DFT results

hexagonal Mg2W3O8 in P63mc, hexagonal (temperature: 300, mass of: W, mass: 27.0) was studied in Boltzmann equation in r2SCAN, with W's mass set to 27, where its mean lattice thermal conductivity at 300 K by the Boltzmann equation in r2SCAN, with one element's mass changed equals 25.35 W/(m K), its lattice thermal conductivity in its best direction at 300 K by the Boltzmann equation in r2SCAN, with one element's mass changed equals 30.33 W/(m K), its lattice thermal conductivity in its worst direction at 300 K by the Boltzmann equation in r2SCAN, with one element's mass changed equals 15.41 W/(m K), its ratio of the best direction's lattice thermal conductivity to the worst's at 300 K by the Boltzmann equation in r2SCAN, with one element's mass changed equals 1.97, its mean lattice thermal conductivity with one isotope of each element at 300 K by the Boltzmann equation in r2SCAN, with one element's mass changed equals 25.82 W/(m K) and its mean width of the phonons, as a share of their frequency, at 300 K by the Boltzmann equation in r2SCAN, with one element's mass changed equals 0.62 %. trigonal In2GaAlTe4 in P3m1, trigonal was studied in r2SCAN, where its formation energy equals -0.45 eV per atom. tetragonal AgCuHgGeTe4 in I-4, tetragonal was studied in r2SCAN+rVV10, where its magnetic moment equals 0.00 μB per atom. Within r2SCAN, cubic Mn7Ni4Al5 in P-43m, cubic is found to have a mean linear thermal expansion at 300 K in the full quasi-harmonic approximation by r2SCAN of 16.2 10⁻⁶/K, a share of the positive part of the expansion at 300 K that modes with a negative Grüneisen parameter cancel, by r2SCAN of 0.00 % and a mismatch between 21 × 10⁻⁶/K and the mean linear thermal expansion at 300 K by r2SCAN of 6.0 10⁻⁶/K. Within G0W0@r2SCAN, orthorhombic copper ditelluride in Pnma, orthorhombic (start: r²SCAN) is found to have a lifetime of electrons at 2 eV by G0W0 of 3.9 fs, an inelastic mean free path of electrons at 2 eV by G0W0 of 1.5 nm, a lifetime of holes at 2 eV by G0W0 of 5.5 fs, an inelastic mean free path of holes at 2 eV by G0W0 of 2.9 nm and an inelastic mean free path of electrons at 5 eV by G0W0 of 2.0 nm. Within r2SCAN+rVV10, PbSnTe2 in R-3m is found to have a lattice thermal conductivity along a at 300 K by the Boltzmann equation in r2SCAN of 1.15 W/(m K), a lattice thermal conductivity along b at 300 K by the Boltzmann equation in r2SCAN of 1.15 W/(m K), a lattice thermal conductivity along c at 300 K by the Boltzmann equation in r2SCAN of 1.11 W/(m K), a free path beyond which half of the heat is carried at 300 K by the Boltzmann equation in r2SCAN of 3.0 nm, a mean lattice thermal conductivity with one isotope of each element at 300 K by the Boltzmann equation in r2SCAN of 1.14 W/(m K) and a share of the heat-carrying phonons' scattering that is by four-phonon collisions at 300 K by the Boltzmann equation in r2SCAN of 19.0 %. Experiment gives Pb0.5Sn0.5Te (alloy, Fm-3m) a thermal conductivity of 0.77 W/(m K) (295 K, less the electrons' part). The (010) surface of Zn2HfTiN4 in Pmn21 was studied in r2SCAN, where its surface energy equals 0.97 J/m². Within time-dependent r2SCAN, NbRuB in Pmma is found to have a main peak of electron energy loss by TDDFT of 25.1 eV. rhombohedral KRhTe2 in R-3m, rhombohedral (carriers: electrons) was studied in full matrix elements in PBEsol, on HSE06's bands, where its electron mobility from full matrix elements equals 810 cm²/(V s). Within r2SCAN, tetragonal Ta3Mo3N4 in P4mm, tetragonal is found to have a volume of 11.6 Å³ per atom. Within r2SCAN+rVV10, cubic Mg8O in F-43m, cubic is found to have a magnetic moment of 0.00 μB per atom. Within AMSET without the carriers' screening of phonons (r2SCAN's bands fitted to HSE06's, with spin-orbit coupling), orthorhombic antimony arsenide in Pnma, orthorhombic (temperature: 300, bands: hse06, carriers: electrons, doping: 19) is found to have a mobility of electrons at 300 K by AMSET of 901 cm²/(V s), a mobility of electrons at 300 K by AMSET along the second-best axis of 215 cm²/(V s), a share of polar phonons in the pure crystal's scattering of electrons at 300 K of 40 %, a rate at which polar phonons scatter electrons in the pure crystal at 300 K of 3.6 per ps, a mobility with 10¹⁹ electrons per cm³ at 300 K by AMSET of 335 cm²/(V s) and a conductivity with 10¹⁹ electrons per cm³ at 300 K by AMSET of 537 S/cm.